Cu2B2SeS3(11-1) surface (C2) by band alignment (HSE06, as a correction to r2SCAN+rVV10) -> limiting barrier from rutile TiO2 by HSE06 -2.61 eV, barrier for holes from rutile TiO2 by HSE06 -2.61 eV, barrier for electrons from rutile TiO2 by HSE06 at the most stable face 1.76 eV
BaSrPd3P3 (Immm) by DFT-r2SCAN -> theoretical band gap 0.00 eV
Cu2V2O7 (C2) by r2SCAN+U+rVV10 -> density 3.92 g/cm³, energy above competing phases 19 meV/atom; vs expt.: Cu2V2O7 (β (ziesite), C2/c): density 3.869 g/cm³ (calculated from X-ray cell)
chalcopyrite BeSiN2 (I-42d) by DFT-r2SCAN -> density-of-states mass of the electrons 0.39 mₑ, density-of-states mass of the holes 4.58 mₑ, electrons' least distance to the next band, among the states near their edge 0.00 eV, electron mass in the lightest direction 0.31 mₑ, electron mass in the heaviest direction 0.54 mₑ, distance from the electrons' edge to the other spin's 0.00 eV
Sm5Ag2Sb(102) surface (I4/mcm) by r2SCAN+rVV10 -> work function 3.16 eV
K3Er2RhS6 (C2/m), (10-1) surface by DFT-r2SCAN (remark: 4f levels left out) -> ionization energy 4.22 eV
TiHg2 (P6_3/mmc) by DFT-r2SCAN -> volume 20.5 Å³ per atom
InS (P-6m2) by DD-r2SCANH with spin-orbit coupling -> excess of the least direct gap over the band gap by DD-r2SCANH 0.00 eV
MgSiP2 (Pna2_1) by DFT-HSE06 -> theoretical least direct gap 2.68 eV; vs expt.: MgSiP2 (chalcopyrite, I-42d): band gap 2.34 eV (UV-vis-NIR transmittance)
NaLa(CN2)2(101) surface (I422) by DFT-r2SCAN (remark: may be polar) -> surface energy 0.95 J/m²
SnP3 (R-3m) by r2SCAN+rVV10 -> magnetic moment 0.00 μB per atom
Al13TiO7N9 (Pm) by DFT-r2SCAN -> density 3.41 g/cm³, energy above competing phases 91 meV/atom, cohesive energy 6.01 eV/atom